Formula, Space group, Functional, Result, expt.
Hf3ZrO, Cm, DFT (r2SCAN), coherence length ξ of the defect-free superconductor 424 nm; intrinsic London penetration depth calculated with r²SCAN 99 nm; λep⟨(ħω)²⟩ with the r²SCAN functional 144 meV²; logarithmic average phonon frequency ω_log in r2SCAN 13.6 meV, -
DyFeO3 orthoferrite, -, r²SCAN+U, formation energy from the elements -2.9 eV atom⁻¹, "formation enthalpy = -1370 kJ/mol (298.15 K, solid-state electrochemical cells and DSC)"